{"formula": "Pt-Pb compound Pt5Pb3", "sg": "Cmmm, no. 65", "xc": "DFT (PBEsol)", "remark": "without LO-TO splitting", "highest zone-center phonon frequency [cm-1]": 149}
{"formula": "Ag2TlInI4", "sg": "P2/m", "xc": "r2SCAN meta-GGA", "remark": "without LO-TO splitting", "highest zone-center phonon frequency [cm-1]": 94}
{"formula": "cubic Cu3N", "xc": "PET-OMat-S (machine-learned potential)", "remark": "without LO-TO splitting", "highest zone-center phonon frequency [cm-1]": 640, "experiment": "Cu3N (cubic anti-ReO3, Pm-3m): highest zone-centre phonon = 629.1 cm⁻¹ (film, FTIR reflectivity and transmissivity)"}
{"formula": "zinc vanadium nitride (ZnVN2)", "sg": "R-3m, no. 166", "xc": "PET-OMAD-S (machine-learned potential)", "remark": "without LO-TO splitting", "highest zone-center phonon frequency [cm-1]": 658}
{"formula": "Y-Co-Ga compound YCo4Ga", "sg": "F-43m, no. 216", "case": "uniaxially strained by -1% along [001]", "xc": "DFT (PBEsol)", "remark": "without LO-TO splitting", "highest zone-center phonon frequency [cm-1]": 324}
{"formula": "Ba-La-Ga compound BaLa2Ga3", "sg": "P4/mmm, no. 123", "case": "with the lattice vectors of CaLa2Ga3", "xc": "r2SCAN meta-GGA", "remark": "without LO-TO splitting", "highest zone-center phonon frequency [cm-1]": 142}
{"formula": "sodium magnesium tin selenide (Na2MgSnSe4)", "sg": "I-4, no. 82", "case": "pressurized to 1 GPa", "xc": "HSE06 hybrid DFT", "remark": "without LO-TO splitting", "highest zone-center phonon frequency [cm-1]": 308}
{"formula": "Al4Fe3MnY2C2", "sg": "Fmmm, no. 69", "xc": "HSE06 hybrid DFT", "remark": "without LO-TO splitting", "highest zone-center phonon frequency [cm-1]": 707}